When TiCu4S4 in I-42m is calculated with r²SCAN+D4, the calculated energy gap is 1.58 eV.
When NbTaO2I4 in Cm is calculated with HSE, the calculated energy gap is 1.61 eV.
When PdCa2C3 in P-3m1 is calculated with r²SCAN, the calculated energy gap is 0.00 eV.
We ran DD-r²SCANH with spin-orbit coupling on MgCdO2 in R-3m and found that its calculated energy gap is 3.97 eV.
We ran an optimally tuned hybrid with spin-orbit coupling on SrPbS2 in R-3m and found that its calculated energy gap is 2.32 eV.
When CdAu2Y in Fm-3m is calculated with r²SCAN, the calculated energy gap is 0.00 eV.
When CaHgCl4 in P21/c is calculated with r²SCAN+rVV10, the calculated energy gap is 2.53 eV.
We ran HSE on wolframite-type gallium tantalate and found that its calculated energy gap is 5.17 eV. In the lab, it shows a band gap of 4.61 eV (powder, diffuse reflectance).
We ran DD-r²SCANH with spin-orbit coupling on PtP2H2 in Pbca and found that its calculated energy gap is 1.96 eV.
When MoTeSe in P63mc is calculated with HSE06 with spin-orbit coupling, the calculated energy gap is 1.07 eV.
We ran HSE on PdCu2Cs4S6 in P-1 and found that its calculated energy gap is 2.06 eV.
When β-Zn2P2O7 in C2/m is calculated with r²SCAN, the calculated energy gap is 4.56 eV.
We ran HSE on SnPbS2 in Pmc21 and found that its calculated energy gap is 0.16 eV. Experimentally, SnPbS2 (Pnma) has an optical gap of 1.05 eV.
When CoBeSi in P4/nmm is calculated with r²SCAN, the calculated energy gap is 0.00 eV.
We ran r²SCAN on AlSiP4 in P21/c and found that its calculated energy gap is 0.00 eV.
When CdAg2GeO4 in Pmn21 is calculated with DD-r²SCANH with spin-orbit coupling, the calculated energy gap is 1.87 eV.
When ZrPI in C2/m is calculated with HSE, the calculated energy gap is 0.00 eV.
When CaSiN2 (calcium silicon nitride) in Cc is calculated with HSE, the calculated energy gap is 5.07 eV. As measured, CaSiN2 (orthorhombic, Pbca) has an optical gap of 4.16 eV (powder, diffuse reflection spectrum).
When SnCl3 in P312 is calculated with HSE, the calculated energy gap is 1.91 eV.
When Mg2PI in R-3m is calculated with r²SCAN, the calculated energy gap is 2.82 eV.
When NbSCl in R3m is calculated with HSE, the calculated energy gap is 1.32 eV.
When TlSbS2 (thallium antimony sulfide) in P21/c is calculated with HSE, the calculated energy gap is 1.34 eV. Experiment gives TlSbS2 (P-1) a band gap of 1.67 eV (direct).
When K2O (potassium oxide) in P4/nmm is calculated with r²SCAN, the calculated energy gap is 2.52 eV.
When NaOCN (sodium cyanate) in R3m is calculated with HSE, the calculated energy gap is 5.92 eV.
We ran HSE on Li2HfWO6 in R3 and found that its calculated energy gap is 4.66 eV.
We ran HSE on Ba3H4I2 in P3m1 and found that its calculated energy gap is 3.14 eV.
When BeS2C2N2 in C2 is calculated with DFT-LDA, the calculated energy gap is 3.12 eV.
We ran HSE on ZrNa2Br6 in P-31m and found that its calculated energy gap is 3.84 eV.
When InTlLi2O4 in I-4m2 is calculated with HSE, the calculated energy gap is 1.54 eV.
When CsTaO3 (cesium tantalate) in R3m is calculated with r²SCAN+rVV10, the calculated energy gap is 3.54 eV.
We ran GGA-PBE on La2YbPd2 in Cmmm and found that its calculated energy gap is 0.00 eV.
When LaCuOTe in P4/nmm is calculated with HSE, the calculated energy gap is 2.21 eV. As measured, it has a band gap of 2.3 eV (ZrCuSiAs type, direct).